Calculated properties

With LDA, we obtain for NaScZn4N4 in P2/m a volume of 10.9 Å³ per atom.

With PBE+U, we obtain for LiZnNiF6 in P-31c a volume of 10.9 Å³ per atom.

Calculations on TiGe2 in Immm with PBE yield a volume of 16.4 Å³ per atom. In experiments on TiGe2 (Fddd), the volume is 15.97 Å³/atom (diffraction).

Calculations on ordered PbHf0.5Ti0.5O3 in P4/mmm, no. 123 (at 5 gigapascals) with SevenNet-0 (machine-learned potential) yield a volume of 13.1 Å³ per atom.

Calculations on B2Fe2MnNi in Fmm2, no. 42 with PET-OMat-S (machine-learned potential) yield a volume of 9.1 Å³ per atom.

With vdW-DF-cx, we obtain for scandium(III) nitride (ScN) in P6_3/mmc, no. 194 a volume of 13.3 Å³ per atom. Measurements on ScN (Fm-3m) find a volume of 10.94 Å³/atom (diffraction).

Calculations on ordered Ba0.5Sr0.5Sb2O6 in P2/m, no. 10 (uniaxial [100] strain of +1.5%) with PBEsol yield a volume of 15.3 Å³ per atom.

Calculations on magnesium monosulfide (MgS) in P6_3mc, no. 186 ((0001)-plane biaxial strain: -1.2%) with PBE+D3 yield a volume of 22.7 Å³ per atom. As measured, unstrained MgS (Fm-3m) has a volume of 17.61 Å³/atom (diffraction).

Calculations on 3C-carborundum in F-43m, no. 216 (uniaxial [110] strain of +1.5%) with r²SCAN yield a volume of 10.5 Å³ per atom. In experiments on unstrained SiC (F-43m), the volume is 10.35 Å³/atom (diffraction).

With r²SCAN, we obtain for SnGeO4 in P2/c (-1.2% biaxial strain in the (100) plane) a volume of 10.3 Å³ per atom.

Calculations on hafnium(IV) telluride (HfTe2) in P-3m1, no. 164 with LDA yield a volume of 27.5 Å³ per atom.

Calculations on ordered Ge2.5Si0.5N4 in F-43m, no. 216 ((001)-plane biaxial strain: -3%) with PBEsol yield a volume of 9.3 Å³ per atom.

With PBE+D3(BJ), we obtain for bismuth(I) iodide (BiI) in Fm-3m, no. 225 a volume of 36.6 Å³ per atom. Measurements on BiI (C2/m) find a volume of 39.31 Å³/atom (diffraction).

With PBE+U, we obtain for As2Fe2NiO8 in P2_1/c, no. 14 a volume of 12.7 Å³ per atom.

With LDA, we obtain for B2 AlIr in Pm-3m, no. 221 a volume of 13.2 Å³ per atom.

Calculations on ordered Zn0.5Cd0.5CuF4 in Cmme, no. 67 with SevenNet-0 (machine-learned potential) yield a volume of 12.0 Å³ per atom.